Computed values

1. Hf5CP4 (R-3m): MACE-MPA-0 (machine-learned potential) c44 109.8 GPa, ν (Hill average) 0.254, longitudinal sound velocity vl (polycrystalline) 4.910 km/s, transverse acoustic velocity vT in polycrystalline form 2.818 km/s, Debye temperature from elastic constants 365.9 K
2. MnCoPt6 (P4/mmm): PET-OMat-S (machine-learned potential) c44 97.85 GPa, ν (Hill average) 0.335, longitudinal sound velocity vl (polycrystalline) 4.107 km/s, transverse acoustic velocity vT in polycrystalline form 2.044 km/s, Debye temperature from elastic constants 277.5 K
3. HgZn2SeTe2 (P3m1): PET-OMAD-S (machine-learned potential) c44 16.53 GPa, ν (Hill average) 0.326, longitudinal sound velocity vl (polycrystalline) 3.377 km/s, transverse acoustic velocity vT in polycrystalline form 1.717 km/s, Debye temperature from elastic constants 188.2 K
4. Ag2CdSiSe4 (I-4): MACE-MPA-0 (machine-learned potential) c44 14.63 GPa
5. ordered MgCl1.5Br0.5 (P3m1): PET-OMat-S+D3(BJ) (machine-learned potential) c44 7.70 GPa
6. Zn6S5Te (P3m1): MACE-MPA-0 (machine-learned potential) c44 21.82 GPa, ν (Hill average) 0.313, longitudinal sound velocity vl (polycrystalline) 4.688 km/s, transverse acoustic velocity vT in polycrystalline form 2.445 km/s, Debye temperature from elastic constants 292.4 K
7. cassiterite (SnO2): MACE-MPA-0 (machine-learned potential) c44 86.03 GPa, ν (Hill average) 0.290, longitudinal sound velocity vl (polycrystalline) 6.558 km/s, transverse acoustic velocity vT in polycrystalline form 3.564 km/s, Debye temperature from elastic constants 509.6 K; vs measured: C44 = 103.7 GPa (single crystal), Poisson's ratio = 0.291 (polycrystal, 293 K), longitudinal speed of sound = 6.91 km/s (polycrystal, ultrasonic), transverse speed of sound = 3.4 km/s (cassiterite), Debye temperature = 554.8 K (rutile, 298 K, from elastic constants, Hill average of measured single-crystal constants)
8. wurtzite InN (P63mc): GGA-PBE (remark: doubtful) c44 46.30 GPa, ν (Hill average) 0.313, hardness (Vickers, empirical estimate) 7.890 GPa, longitudinal sound velocity vl (polycrystalline) 5.357 km/s, transverse acoustic velocity vT in polycrystalline form 2.795 km/s, Debye temperature from elastic constants 369.5 K; vs measured: Vickers hardness = 11.2 GPa, Debye temperature = 660 K (298 K); InN (P63mc): C44 = 55 GPa (film, grazing-incidence inelastic x-ray scattering)
9. Ga4PNSb2 (I-4): PET-OMat-S (machine-learned potential) c44 60.39 GPa, ν (Hill average) 0.230, longitudinal sound velocity vl (polycrystalline) 4.910 km/s, transverse acoustic velocity vT in polycrystalline form 2.907 km/s, Debye temperature from elastic constants 343.7 K
10. FeGa2 (P4/mmm): MACE-MPA-0 (machine-learned potential) c44 41.70 GPa, ν (Hill average) 0.298, longitudinal sound velocity vl (polycrystalline) 4.500 km/s, transverse acoustic velocity vT in polycrystalline form 2.411 km/s, Debye temperature from elastic constants 326.7 K
11. ZnBAlS4 (I-4): PET-MAD-S 1.6+D3(BJ) (machine-learned potential) c44 54.37 GPa, ν (Hill average) 0.279, longitudinal sound velocity vl (polycrystalline) 6.233 km/s, transverse acoustic velocity vT in polycrystalline form 3.449 km/s, Debye temperature from elastic constants 433.1 K
12. Sb3InS3Se3 (R3m): PET-OMAD-S+D3(BJ) (machine-learned potential) c44 25.98 GPa, ν (Hill average) 0.303
13. HfSiC2 (R3m): PET-OMat-S (machine-learned potential) c44 21.76 GPa, ν (Hill average) 0.347, longitudinal sound velocity vl (polycrystalline) 5.681 km/s, transverse acoustic velocity vT in polycrystalline form 2.751 km/s, Debye temperature from elastic constants 387.9 K
14. SbAlSe2Te (R3m), on the lattice of SbScSe2Te: PET-OMAD-S+D3(BJ) (machine-learned potential) c44 15.89 GPa, ν (Hill average) 0.291
15. AuCuSn2 (R3): PET-OMAD-S (machine-learned potential) c44 30.65 GPa, ν (Hill average) 0.363, longitudinal sound velocity vl (polycrystalline) 3.435 km/s, transverse acoustic velocity vT in polycrystalline form 1.591 km/s, Debye temperature from elastic constants 195.1 K
16. Mg2TiSiO6 (R3): MACE-MPA-0 (machine-learned potential) c44 77.13 GPa, ν (Hill average) 0.264, longitudinal sound velocity vl (polycrystalline) 8.852 km/s, transverse acoustic velocity vT in polycrystalline form 5.015 km/s, Debye temperature from elastic constants 776.1 K